Calculations on tetragonal perovskite BaTiO3 ((100) biaxial strain, ε = -3%) with rigid-ion Morse (force field) (remark: doubtful; without LO-TO splitting) yield a highest phonon wavenumber at q = 0 (without LO–TO splitting) of 687 cm-1. In experiments on unstrained BaTiO3 (P4mm), the highest zone-centre phonon is 519 cm⁻¹ (polycrystal, Raman).

With PET-OMAD-S (machine-learned potential), we obtain for GaAl2SbAs2 (space group No. 156) a polycrystalline shear modulus in the Voigt-Reuss-Hill approximation of 32.71 GPa, an E_VRH of 82.85 GPa, an elastic stiffness constant C11 of 106.3 GPa, an elastic stiffness constant C12 of 36.15 GPa, an elastic stiffness constant C13 of 31.47 GPa and an elastic stiffness constant C33 of 121.8 GPa.

Calculations on WFe2B3 (space group No. 63) with r2SCAN yield a density of electronic states g(E) within roughly 0.4 eV on either side of the Fermi level of 0.686 states/eV per atom.

Calculations on ordered Ga0.25Al0.75P0.5As0.5 (space group No. 6) (under uniaxial strain of +1.6% in the [001] direction) with PET-OMAD-S (machine-learned potential) yield an E_strained − E_unstrained of 1.826 meV per atom and a σ_uniaxial (tensile > 0) of 1.704 GPa.

With SevenNet-0 (machine-learned potential), we obtain for TaZrW2 (space group No. 10) (remark: without LO-TO splitting) a highest phonon wavenumber at q = 0 (without LO–TO splitting) of 202 cm-1.

With LDA, we obtain for HgIn (space group No. 166) a density of electronic states g(E) within roughly 0.2 eV on either side of the Fermi level of 0.392 states/eV per atom and an avg. Fermi velocity vF of 12.93 10⁵ m/s.

With GLLB-SC, we obtain for ordered W0.25Mo0.75S2 (space group No. 44) ((010) biaxial strain, ε = -0.5%) a calculated smallest direct gap of 1.843 eV.

With PET-OMat-S (machine-learned potential), we obtain for Ta3Ni8Al (space group No. 160) a softest optical mode frequency at q = 0 (negative if unstable) of 36.07 cm-1.

With PBEsol, we obtain for Pb3Si (space group No. 115) (constrained to the Sn3Si lattice) an average nearest-neighbor distance of 2.663 angstrom and a mean Pb-site bond distance (CN = 4) of 2.754 angstrom.

Calculations on ordered Mg0.25Cd0.5Zn0.25Se (space group No. 38) (under uniaxial strain of -1.2% in the [100] direction) with PBEsol (remark: without LO-TO splitting) yield a highest phonon wavenumber at q = 0 (without LO–TO splitting) of 294 cm-1.

Calculations on InHgB2C2 (space group No. 164) with r2SCAN+rVV10 yield a volume per atom of 12.5 Å³ per atom.

With PBE+D3(BJ), we obtain for SnO (space group No. 31) ((010) in-plane biaxial strain of +1%, no out-of-plane cell relaxation) a softest optical mode frequency at q = 0 (negative if unstable) of 95.15 cm-1, a mean electronic dielectric constant ε∞ of 7.257 and a long-wavelength index of refraction (isotropic average) of 2.694. As measured, unstrained SnO (P4/nmm) has a refractive index of 2.78 (at 589 nm).